| Formula | Space group | Case | Theory | Remark | Result | experimental value |
|---|---|---|---|---|---|---|
| Pt13B2 | P-1 | (-112) surface | RPBE | - | E$_{ad}$ of H using RPBE -0.85 eV | - |
| Cu$_{2}$ZnSiTe$_{2}$S$_{2}$ | C2, monoclinic | - | HSE06 | - | theoretical bandgap energy 1.8 eV | - |
| NiPtF$_{6}$ | R$\bar{3}$, rhombohedral | - | r2SCAN+rVV10 | - | largest atomic magnetic moment 1.69 μ_B; magnetic polarization J 0.25 T; energy by which FM order is favored over the best competing order 2 meV per magnetic atom | saturation moment per atom 0.136 μB (LiSbF6 type, 4.2 K, magnetization vs 1/H) |
| Y$_{3}$Zn$_{7}$Ga$_{4}$ | C2/m, monoclinic | Be$_\text{i}$ defect | r²SCAN | with the framework broken | binding energy (BE) of one additional Be atom -1.01 eV | - |
| Cu$_{2}$SnBr$_{6}$ | R$\bar{3}$, rhombohedral | - | r2SCAN+rVV10 | - | layer exfoliation energy 15.7 meV/Å^2 | - |
| Sc3CO2 | Immm | (010) surface | r²SCAN | - | E$_{vac}$ − E$_{F}$ 1.6 eV | - |
| zinc-blende MgSe | F-43m | - | r2SCAN+rVV10 | - | shear modulus μ 17 GPa; Young's modulus (Y) 46 GPa | - |
| Ba$_{3}$Zn$_{6}$Si$_{4}$TeO$_{20}$ | C2/m, monoclinic | - | r²SCAN | - | average volume per atom 13 Å³/atom | - |
| pavonite (AgBi$_{3}$S$_{5}$) | - | - | HSE06 with spin-orbit coupling | - | theoretical bandgap energy 0.6 eV | band gap 0.6 eV (polycrystal, 295 K, diffuse reflectance absorption edge) |
| Sc$_{2}$VAl$_{3}$ | R$\bar{3}$m, rhombohedral | - | r²SCAN | - | theoretical bandgap energy 0.0 eV | - |
| Ge$_{2}$Te$_{3}$ | P$\bar{3}$1m, trigonal | - | r2SCAN+D4 | - | net magnetic moment μ 0.0 μB per atom | - |
| CaLaGa3OS6 | P21 | - | r²SCAN | - | theoretical density 3.76 g/cc; energy relative to the most stable decomposition products -1 meV/atom; cohesive energy of the solid 4.58 eV/atom | - |
| YNi$_{4}$Pt(111) surface | Cmmm, orthorhombic | - | r²SCAN | - | E$_{vac}$ − E$_{F}$ 4.2 eV | - |
| TaMoN(001) surface | P4/nmm, tetragonal | - | r²SCAN | - | E$_{vac}$ − E$_{F}$ 2.7 eV | - |
| Rb$_{2}$SrNb$_{2}$O$_{7}$ | Fmm2, orthorhombic | - | r²SCAN | - | average volume per atom 15 Å³/atom | - |
| KCuZnTe$_{2}$ | I$\bar{4}$m2, tetragonal | - | HSE06 | - | theoretical bandgap energy 1.9 eV | - |
| LiPr$_{2}$Ir$_{2}$ | Immm, orthorhombic | - | r²SCAN | 4f moments left out | net magnetic moment μ 0.0 μB per atom | - |
| LuNi5 | P6/mmm | (0001) surface | r²SCAN | - | E$_{ad}$ (intact H$_{2}$O, r2SCAN) -0.84 eV | - |
| Sc$_{10}$Ge$_{3}$Sb$_{3}$(10$\bar{1}$0) surface | P$\bar{6}$2m, hexagonal | - | r2SCAN+rVV10 | - | E$_{vac}$ − E$_{F}$ 4.3 eV | - |
| LiAlTiO$_{4}$ | P4$_{3}$22, tetragonal | - | DD-r2SCANH | - | lowest direct band-to-band transition energy minus band gap in DD-r2SCANH 0.03 eV | - |
| strontiofluorite (SrF$_{2}$) | - | - | r²SCAN | - | theoretical density 4.30 g/cc; energy relative to the most stable decomposition products -872 meV/atom; cohesive energy of the solid 5.42 eV/atom | density 4.24 g/cm³ (theoretical full density), cohesive energy 5.29 eV per atom (fluorite) |
| Zr$_{2}$Ni$_{3}$Ga$_{5}$ | Cmc2$_{1}$, orthorhombic | - | r²SCAN | - | net magnetic moment μ 0.0 μB per atom | - |
| Zr5Al6 | Cmmm | - | r²SCAN | - | bulk modulus B$_{0}$ 115 GPa | - |
| Ba2BiTaO6 | R-3 | (11-20) surface | r2SCAN+rVV10 | may be polar | surface energy 1.4 J/m^2 | - |